GGA-PBEsol gives ZnHg2Cd2Te5 [Imm2, no. 44] a density of 6.658 g/cm³, a mean distance to the nearest neighbour of 2.767 Å, a lattice constant a of 4.544 Å, a lattice constant b of 4.549 Å, a lattice constant c of 32.08 Å and a mean distance from the Te site to its 4 nearest neighbours of 2.783 Å.

GGA-PBEsol gives GaIn3S4 [I-42m, no. 121] a density of 4.847 g/cm³, a mean distance to the nearest neighbour of 2.541 Å, a lattice constant a of 7.672 Å, a lattice constant c of 6.315 Å and a mean distance from the S site to its 2 nearest neighbours of 2.395 Å.

As measured, LiAlTe2 (I-42d) has a = 6.351, c = 11.691 Å. GGA-PBEsol predicts that LiAlTe2 [I-42d] has a density of 4.064 g/cm³, a mean distance to the nearest neighbour of 2.653 Å, a lattice constant a of 6.341 Å, a lattice constant c of 11.75 Å and a mean distance from the Li site to its 4 nearest neighbours of 2.739 Å.

GGA-PBE gives Ni6CoMn [P4/mmm, no. 123] a density of 8.660 g/cm³, a mean distance to the nearest neighbour of 2.487 Å, a lattice constant a of 3.545 Å, a lattice constant c of 7.113 Å and a mean distance from the Co site to its 12 nearest neighbours of 2.489 Å.

Experiment gives FeI2 (P-3m1) a density of 5.31 g/cm³ (given as specific gravity). rVV10 predicts that FeI2 [C2/m] has a density of 5.467 g/cm³, a mean distance to the nearest neighbour of 2.832 Å, a lattice constant a of 7.124 Å, a lattice constant b of 3.997 Å, a lattice constant c of 6.606 Å and a β of the conventional cell of 90.30 °.

As measured, AlTi3 (P63/mmc) has a density of 4.28 g/cm³ (α2) and a = 5.78, c = 4.647 Å (α2 (D0_19)). GGA-PBE predicts that D019 AlTi3 has a density of 4.248 g/cm³, a mean distance to the nearest neighbour of 2.829 Å, a lattice constant a of 5.753 Å, a lattice constant c of 4.652 Å and a mean distance from the Ti site to its 12 nearest neighbours of 2.870 Å.

GGA-PBEsol gives W2AlCuO8 [C2/c, no. 15] a density of 7.814 g/cm³, a mean distance to the nearest neighbour of 1.873 Å, a lattice constant a of 9.073 Å, a lattice constant b of 11.22 Å, a lattice constant c of 4.894 Å and a β of the conventional cell of 90.31 °.

GGA-PBEsol predicts that Hf2PbSiO8 [Imm2, no. 44] has a density of 8.606 g/cm³, a mean distance to the nearest neighbour of 1.917 Å, a lattice constant a of 6.627 Å, a lattice constant b of 6.716 Å, a lattice constant c of 6.245 Å and a mean distance from the Pb site to its 6 nearest neighbours of 2.162 Å.

GGA-PBE gives NbPO5 [Cc, no. 9] (remark: doubtful: the cell's symmetry or starting geometry may have kept it from a lower structure) a density of 4.030 g/cm³, a mean distance to the nearest neighbour of 1.693 Å, a lattice constant a of 12.16 Å, a lattice constant b of 5.563 Å, a lattice constant c of 5.190 Å and a β of the conventional cell of 106.8 °.

Experimentally, CsCl (Pm-3m) has a density of 3.99 g/cm³ (CsCl type, 293 K, X-ray density) and a = 4.123 Å. GGA-PBEsol gives α-CsCl [Pm-3m] a density of 4.169 g/cm³, a mean distance to the nearest neighbour of 3.518 Å, a lattice constant a of 4.063 Å and a shortest distance from Cs to another atom of 3.518 Å.

GGA-PBEsol predicts that Sn2N2S [Immm, no. 71] has a density of 5.868 g/cm³, a mean distance to the nearest neighbour of 2.243 Å, a lattice constant a of 3.505 Å, a lattice constant b of 4.173 Å, a lattice constant c of 11.51 Å and a mean distance from the Sn site to its 4 nearest neighbours of 2.169 Å.

GGA-PBE gives ZrGeO4 [P-4m2, no. 115] a density of 5.732 g/cm³, a mean distance to the nearest neighbour of 1.960 Å, a lattice constant a of 3.464 Å, a lattice constant c of 5.502 Å and a mean distance from the Zr site to its 4 nearest neighbours of 1.989 Å.

GGA-PBE predicts that Ga4SbAs3 [R3m, no. 160] has a density of 5.125 g/cm³, a mean distance to the nearest neighbour of 2.510 Å, a lattice constant a of 4.152 Å, a lattice constant c of 40.71 Å and a mean distance from the Sb site to its 4 nearest neighbours of 2.624 Å.

GGA-PBEsol gives Ga3AsP2 [Imm2, no. 44] a density of 4.575 g/cm³, a mean distance to the nearest neighbour of 2.369 Å, a lattice constant a of 3.897 Å, a lattice constant b of 11.69 Å, a lattice constant c of 5.512 Å and a mean distance from the P site to its 4 nearest neighbours of 2.362 Å.

In the lab, Cs2Te (Pnma) shows a density of 4.3 g/cm³ (pycnometric). GGA-PBE gives Cs2Te [Fm-3m, no. 225] a density of 3.571 g/cm³, a mean distance to the nearest neighbour of 3.902 Å, a lattice constant a of 9.011 Å and a mean distance from the Cs site to its 4 nearest neighbours of 3.902 Å.

GGA-PBE predicts that Ti2SrBaO6 [Fm-3m, no. 225] (+3% (001) biaxial strain) has a density of 5.239 g/cm³, a mean distance to the nearest neighbour of 2.172 Å, a shortest distance from O to its first shell of neighbours of 1.957 Å, a longest distance from O to its first shell of neighbours of 2.054 Å and a strain normal to the (001) plane of -1.843 %.

PBE+D3(BJ) predicts that ZrTi2S5Se [P3m1, no. 156] has a density of 3.998 g/cm³, a mean distance to the nearest neighbour of 2.475 Å, a lattice constant a of 3.478 Å, a lattice constant c of 16.90 Å and a mean distance from the Ti site to its 6 nearest neighbours of 2.463 Å.

GGA-PBEsol predicts that AlScIn2O6 [P4/mmm, no. 123] has a density of 5.766 g/cm³, a mean distance to the nearest neighbour of 2.029 Å, a lattice constant a of 3.873 Å, a lattice constant c of 7.635 Å and a mean distance from the In site to its 12 nearest neighbours of 2.726 Å.

GGA-PBE gives Co3Rh [P-6m2, no. 187] a density of 9.747 g/cm³, a mean distance to the nearest neighbour of 2.499 Å, a lattice constant a of 2.592 Å, a lattice constant c of 8.187 Å and a mean distance from the Rh site to its 12 nearest neighbours of 2.599 Å.

r²SCAN predicts that BaAl2HfO6 [I-42m] has a density of 7.246 g/cm³, a mean distance to the nearest neighbour of 2.013 Å, a lattice constant a of 5.313 Å, a lattice constant c of 7.564 Å and a mean distance from the Hf site to its 4 nearest neighbours of 2.097 Å.

r²SCAN predicts that CSi9 [I-4, no. 82] has a density of 2.491 g/cm³, a mean distance to the nearest neighbour of 2.134 Å, a lattice constant a of 8.221 Å, a lattice constant c of 5.223 Å and a mean distance from the C site to its 4 nearest neighbours of 1.942 Å.

As measured, Sn4Pd (Ccce) has a = 6.441 Å (298 K, Bond X-ray diffractometry, on the paper's own axes). DFT-LDA predicts that Sn4Pd [Ccce, no. 68] has a density of 8.393 g/cm³, a mean distance to the nearest neighbour of 2.764 Å, a lattice constant a of 6.381 Å, a lattice constant b of 11.43 Å, a lattice constant c of 6.306 Å and a mean distance from the Pd site to its 8 nearest neighbours of 2.766 Å.

GGA-PBE gives In8As5Sb3 [Cm, no. 8] a density of 5.405 g/cm³, a mean distance to the nearest neighbour of 2.705 Å, a lattice constant a of 14.87 Å, a lattice constant b of 4.485 Å, a lattice constant c of 15.52 Å and a β of the conventional cell of 100.1 °.

GGA-PBE gives CrKO2 [C2/m, no. 12] a density of 4.172 g/cm³, a mean distance to the nearest neighbour of 2.198 Å, a lattice constant a of 5.298 Å, a lattice constant b of 3.092 Å, a lattice constant c of 6.246 Å and a β of the conventional cell of 106.7 °.